Simulation summary

BiBrCl6 (C2)
functional: DD-RSH-CAM with spin-orbit coupling
theoretical difference between the lowest direct and fundamental band gaps (E_dir − E_g) in DD-RSH-CAM: 0.05 eV

SrYAsS (P4/mmm)
functional: r2SCAN
ρ: 4.52 g/cm^3
cohesive energy (E_coh): 4.97 eV atom⁻¹

strained Al43Ga3In2N48:C with ε = +2%
functional: HSE (32% exact exchange) with Kumagai-Oba charge correction
depth of the (+/−) level: 1.34 eV
effective correlation energy U: 0.815 eV

In6TeO12 (R-3)
functional: r2SCAN
formation energy per atom: -1.72 eV atom⁻¹

TaNi6Sn intermetallic (P4/mmm)
functional: r2SCAN
atomic volume: 12.3 Å³/atom

Ba2OTe (R-3m)
functional: r2SCAN+rVV10
atomic volume: 30.4 Å³/atom
measured: Ba2OTe (P4/nmm): volume 31.49 Å³/atom (200 K, diffraction)

TiMoB4 (Immm)
functional: r2SCAN
atomic volume: 8.6 Å³/atom

Tb5Ni2Te2 (Cmcm), no spin
functional: r2SCAN
formation energy per atom: -0.91 eV atom⁻¹

TON-framework SiO2 containing 4 –CF2– bridges
functional: r2SCAN-D4
bulk modulus B (isotropic strain): 30.2 GPa

Al3InAsSb3-on-AlGa3Sb4 stack (AlGa3Sb4 strain +0%, cation-first sequence)
functional: PBEsol
strain magnitude in the barrier: 0.117 %

marcasite iron ditelluride (Pnnm), (010) slab, no spin
functional: r2SCAN+rVV10
vacuum work function: 4.87 eV

boron fluoride oxide (Iba2), (010) slab
functional: r2SCAN+D4
ionization potential (IP): 10.90 eV